Simulation summary

## NaBaAgTiS4 [I-4]
HSE06 results
volume per atom: 25 Å³ per atom

## GeSb4Se7 [P-3m1]
rev-vdW-DF2 results
volume per atom: 26 Å³ per atom

## Co2PtNi [P4/mmm]
PBEsol+SOC results
calculated E_gap: 0.0 eV

## LiNbRhIn [F-43m]
RPA@r2SCAN results
formation enthalpy: -0.4 eV/atom

## TiRuCoAl [Pmmm]
PBEsol+DMFT results
largest persistent d-electron local moment in the paramagnet: 0.074 μB
largest instantaneous d-shell moment m_inst: 1.560 μB
quasiparticle mass enhancement 1/Z: 1.242

## CaRh2O6 [P-31m]
SCAN results
net magnetic moment μ: 0.4 Bohr magnetons per atom

## L12 TiCo3, biaxially strained by -1.5% in the (110) plane
PBEsol results
volume per atom: 11 Å³ per atom
experimental value: unstrained TiCo3 (Pm-3m): volume 11.80 Å³/atom (diffraction)

## C4F12O5Sb2 [C2/c]
r2SCAN+D3(BJ) results
remark: without LO-TO splitting
highest optical phonon frequency at Γ: 1662 cm-1

## C10H12N2 [P-1]
PET-OMat-S+D3(BJ) (machine-learned potential) results
remark: doubtful: it relaxed to a cell whose proportions differ from the given one's by over 8%
lowest Γ-point phonon frequency excluding acoustic modes (imaginary reported as negative): 11.19 cm-1

## La2Rh4FeSb3 [P-4m2], with the lattice vectors of La2Rh4FeAs3
r2SCAN results
avg. NN distance rNN: 2.620 Å
mean first-shell distance at the Sb site: 2.502 Å

## Sr4Cu4AsPBi2 [P-6m2]
PET-MAD-S 1.6 (machine-learned potential) results
bulk modulus B: 54 GPa

## Ag2AlInO4 [P2/m]
PBEsol results
formation enthalpy: -1.5 eV/atom

## WCo2Al3 [P4/mmm]
r2SCAN results
remark: doubtful
Hill-averaged shear modulus GH: 67.95 GPa
E_Hill: 182.4 GPa
Poisson's ratio νH in the Hill approximation: 0.343
aggregate compressional wave velocity VP: 5.801 km/s
vt (polycrystal): 2.839 km/s
θD from elastic constants: 408.4 K

## BaNbAs2 [R-3m]
OFR2 results
remark: doubtful: it includes the strain energy of another functional's geometry
formation enthalpy: -0.8 eV/atom

## C12H8O4S4 [C2221], +2.4% biaxial strain in the (001) plane
rVV10 results
volume per atom: 11 Å³ per atom
experimental value: unstrained C12H8O4S4 (C2221): volume 11.22 Å³/atom (293 K, diffraction)

## Ca2BO3F [R-3c], with the lattice vectors of Cd2BO3F
HSE06+BSE results
binding energy of the lowest zero-momentum exciton: 1.496 eV
refractive index at 589 nm including excitonic effects: 1.466